Calculated properties

r²SCAN predicts that Ni<sub>4</sub>AgAl<sub>5</sub> intermetallic (P4/mmm, #123) has a volume of 12.6 Å^3/atom. r²SCAN predicts that zirconium chromium arsenide (Zr<sub>6</sub>CrAs<sub>2</sub>) (P-62m, #189) (20 GPa) has a volume of 17.3 Å^3/atom. r²SCAN gives zirconium nickel germanide (ZrNi<sub>2</sub>Ge) (P6<sub>3</sub>/mmc, #194) (+0.8% (0001) biaxial strain) a volume of 14.4 Å^3/atom. As measured, unstrained As (R-3m) has a volume of 21.30 Å³/atom (4 K, diffraction). DFT-LDA predicts that gray As (R-3m) (+1.2% biaxial strain in the (0001) plane) has a volume of 20.6 Å^3/atom. rVV10 gives HfSe<sub>5</sub>Te<sub>3</sub>W<sub>3</sub> (P3m1, #156) a volume of 24.2 Å^3/atom. EAM (force field) predicts that TaMo intermetallic (Fd-3m, #227) has a volume of 16.6 Å^3/atom. When C5H7N3O3 (P21/c) at ambient pressure is measured, the volume is 9.51 Å³/atom (120 K, diffraction). r2SCAN+D3(BJ) predicts that C<sub>5</sub>H<sub>7</sub>N<sub>3</sub>O<sub>3</sub> (P2<sub>1</sub>/c, #14) (6 GPa) has a volume of 7.4 Å^3/atom. GFN1-xTB (tight binding) gives B<sub>3</sub>GaN<sub>4</sub> (Imm2, #44) (8 GPa) a volume of 9.1 Å^3/atom. r²SCAN gives ZrRuCoGa intermetallic (F-43m, #216) a volume of 14.5 Å^3/atom. PET-OMAD-S (machine-learned potential) gives GeSiTi (P2/c, #13) a volume of 14.6 Å^3/atom. AM05 predicts that Cu<sub>3</sub>In intermetallic (Fm-3m, #225) has a volume of 13.7 Å^3/atom. Experimentally, CaIrO3 (Cmcm) at ambient pressure has a volume of 11.34 Å³/atom (diffraction). MACE-MPA-0 (machine-learned potential) gives calcium iridium oxide (CaIrO<sub>3</sub>) (P6<sub>3</sub>22, #182) (2 GPa) a volume of 13.3 Å^3/atom. TM gives KTiTe2 (R3m) a volume of 29.1 Å^3/atom. PET-OMat-S (machine-learned potential) gives Fe<sub>2</sub>CoMn<sub>3</sub>Ni<sub>2</sub> intermetallic (R3m, #160) a volume of 10.7 Å^3/atom. PET-MAD-S 1.6 (machine-learned potential) gives Mo<sub>2</sub>Al<sub>3</sub> intermetallic (I4/mmm, #139) a volume of 15.4 Å^3/atom. PET-MAD-S 1.6+D3(BJ) (machine-learned potential) predicts that mercury zinc sulfide (Hg<sub>2</sub>Zn<sub>5</sub>S<sub>7</sub>) (I-4m2, #119) has a volume of 20.9 Å^3/atom. MACE-MPA-0 (machine-learned potential) gives Ag3CuBr8 (R-3m) (at 2 GPa) a volume of 25.1 Å^3/atom. PET-OMAD-S (machine-learned potential) gives As<sub>6</sub>BiGa<sub>4</sub>In<sub>4</sub>Sb (Pm, #6) a volume of 27.2 Å^3/atom. As measured, unstrained SZn (10-layer polytype, P63mc) has a volume of 19.76 Å³/atom (diffraction). GGA-PBEsol gives 6H-SZn (+1% (10-10) biaxial strain) a volume of 19.4 Å^3/atom. GGA-PBEsol predicts that vanadium scandium oxide (VScO<sub>3</sub>) (P6<sub>3</sub>/mmc, #194) has a volume of 11.4 Å^3/atom. SOGGA gives full-Heusler Co<sub>2</sub>FeGe (-1% (110) biaxial strain) a volume of 11.0 Å^3/atom. HSEsol gives RhNiCu<sub>3</sub>Al<sub>5</sub> intermetallic (P4mm, #99) (+1% (100) biaxial strain) a volume of 12.7 Å^3/atom. PET-OMat-S (machine-learned potential) predicts that V2Pb (I4/mmm) has a volume of 17.0 Å^3/atom. r²SCAN gives cesium telluride (Cs<sub>2</sub>Te<sub>3</sub>) (Cmc2<sub>1</sub>, #36) a volume of 47.1 Å^3/atom. PET-OMAD-S (machine-learned potential) gives Ge<sub>2</sub>NbSi<sub>2</sub>Ti (C2, #5) (-1.6% axial strain in the [010] direction) a volume of 14.7 Å^3/atom. HSE06+D3 predicts that F (Cmce, #64) has a volume of 15.6 Å^3/atom. r2SCAN+D3(BJ)-ATM gives Ta5Rh (Cmmm) (+1% uniaxial strain along [100]) a volume of 17.1 Å^3/atom. MACE-MPA-0 (machine-learned potential) gives strontium hafnium platinum oxide (Sr<sub>2</sub>HfPtO<sub>6</sub>) (C2/m, #12) a volume of 13.3 Å^3/atom. OFR2 predicts that CsRbPdC2 (P3m1) has a volume of 27.2 Å^3/atom. As measured, unstrained CdSe (P63mc) has a volume of 28.05 Å³/atom (diffraction). GGA-PBEsol gives zinc-blende CdSe (F-43m, #216) (+2.4% (110) biaxial strain) a volume of 28.7 Å^3/atom. HSE06+D3 gives F<sub>5</sub>N<sub>2</sub>P (P1, #1) a volume of 16.4 Å^3/atom. MACE-MPA-0 (machine-learned potential) predicts that Ba<sub>2</sub>Cl<sub>2</sub>PTl (P-6m2, #187) (+4.5% (0001) biaxial strain) has a volume of 38.5 Å^3/atom.